Computed values

* InZr4N3 in P63/mmc: DFT (r2SCAN) spin polarisation of the current, negative for the minority spin 0.00 %, lowest plasma frequency of any direction 2.42 eV, highest plasma frequency of any direction 2.56 eV, resistivity times mean free path 31.9 10⁻¹⁶ Ω m², resistivity times mean free path, along the best axis 30.1 10⁻¹⁶ Ω m², resistivity times mean free path, along the worst axis 32.9 10⁻¹⁶ Ω m²
* AgPd3S4 in P42/m: hybrid DFT (HSE06) calculated band gap 0.00 eV
* CuZr4S8 in P3m1: DFT (r2SCAN) net magnetic moment 0.00 μB/atom
* Zr6CoGa2 in P-62m: r2SCAN, for the best-conducting or the mean polarisation (remark: above a zero of ε1 at 3.21 eV that is too damped to count) energy of the lowest plasmon for the best-conducting or the mean polarisation 16.82 eV
* Ti4NbIn3 in I4/mmm: r2SCAN, for the best-conducting or the mean polarisation (remark: above a zero of ε1 at 0.23 eV that is too damped to count) energy of the lowest plasmon for the best-conducting or the mean polarisation 14.63 eV
* Ca3Zr2O7 in Cmcm: DFT (r2SCAN) volume 13.7 Å³/atom
* Li2SnS3 in C2/c: DFT (r2SCAN) bulk modulus 46 GPa
* Ta2Si in Pnma: r2SCAN+rVV10 shear modulus 126 GPa, Young's modulus 318 GPa
* Bi8Te3 in R-3m: hybrid DFT (HSE06) density 8.89 g/cm³, energy above competing phases 7 meV/atom
* rock-salt InP in Fm-3m, (110) surface: DFT (r2SCAN) work function 4.56 eV; vs lab value: InP (F-43m): work function 4.65 eV ((110) face)
* Y5Sb3 in P63/mcm: DFT (r2SCAN) bulk modulus 70 GPa
* La6OsO12 in R-3, gap: own, wavelength: 248, period: 100, width: 30, height: 150: r2SCAN, with independent particles film's refractive index n at 248 nm 2.40, film's extinction coefficient k at 248 nm 0.18
* AlTi2O5 in C2/m: hybrid DFT (HSE06) calculated least direct gap 1.58 eV, density 3.86 g/cm³, energy above competing phases 31 meV/atom
* 3R-NbS2 in R3m: r2SCAN+rVV10 largest atomic moment 0.43 μB, magnetisation 0.00 T, lead of parallel spins over the best other order -9 meV per magnetic atom
* HoTi6Sn4 in R-3m: Meep, on r2SCAN+rVV10 wire-grid extinction ratio at 365 nm 27.8 dB, wire-grid transmittance at 365 nm 65 %
* wurtzite BeO in P63mc: a photodiode's simulation (drift-diffusion, with HSE06's gap and AMSET on r2SCAN's bands) bandwidth-efficiency product 0.00 GHz, quantum efficiency at 248 nm 0.00 %
* rhombohedral Al4C3: evGW0 calculated band gap 2.46 eV; vs lab value: band gap 2.3 eV (single crystal, optical absorption)
* Ba4OF6 in P42/nmc, temperature: 300: hybrid DFT (HSE06) lattice thermal conductivity along c at 300 K by the Boltzmann equation in HSE06 2.75 W/(m K)
* Sr3Ga2P4 in C2/c: r2SCAN+rVV10 formation energy -1.06 eV/atom
* Sc2Ge3(110) slab in Immm: DFT (r2SCAN) work function 4.28 eV
* TlTeF5 in Pnma: r2SCAN+rVV10 volume 16.7 Å³/atom; vs lab value: volume 17.93 Å³/atom (diffraction)
* IrAl3(10-10) slab in P63/mmc: DFT (r2SCAN) work function 3.73 eV
* RbN3 in P4/mmm: r2SCANh (remark: without LO-TO splitting) highest zone-center phonon frequency 2164 cm-1; vs lab value: RbN3 (I4/mcm): highest zone-centre phonon 2008 cm⁻¹ (infrared)
* Sr4Ta2O9 in P-3c1: r2SCAN, of the electrons alone, at long wavelengths birefringence 0.040, refractive index 1.888
* Sm2(CN2)3 in C2/m: hybrid DFT (HSE06) (remark: 4f moments left out) net magnetic moment 0.00 μB/atom
* double perovskite Ba2YReO6: DFT (r2SCAN) density 7.28 g/cm³, energy above competing phases -24 meV/atom, cohesive energy 6.20 eV/atom, states at Fermi level 0.40 per eV per atom
* BiNbO4 in P-1: r2SCAN with the gap of HSE06, with independent particles highest principal long-wave refractive index 2.38, energy of the single oscillator that stands for its dispersion 7.2 eV
* KNaLaTaO5 in P4/nmm: a fit to the RPA's screening (on r2SCAN's bands) inverse range of the screening 1.37 Å⁻¹
* delafossite AgAlO2 in R-3m: DFT (r2SCAN) lattice thermal conductivity in its best direction at 300 K by the Boltzmann equation in r2SCAN 45.93 W/(m K)
* Ba3Ga4O9 in P-1: r2SCAN+rVV10 bulk modulus 78 GPa
* Cu3Mg2AsO6 in R-3c: hybrid DFT (HSE06) calculated least direct gap 2.57 eV
* MgO: hybrid DFT (HSE06) electronic permittivity 2.97, lowest optical vibration at Γ 393 cm⁻¹, highest vibration at Γ, with the longitudinal shift 722 cm⁻¹; vs lab value: electronic permittivity 2.95 (square of refractive index)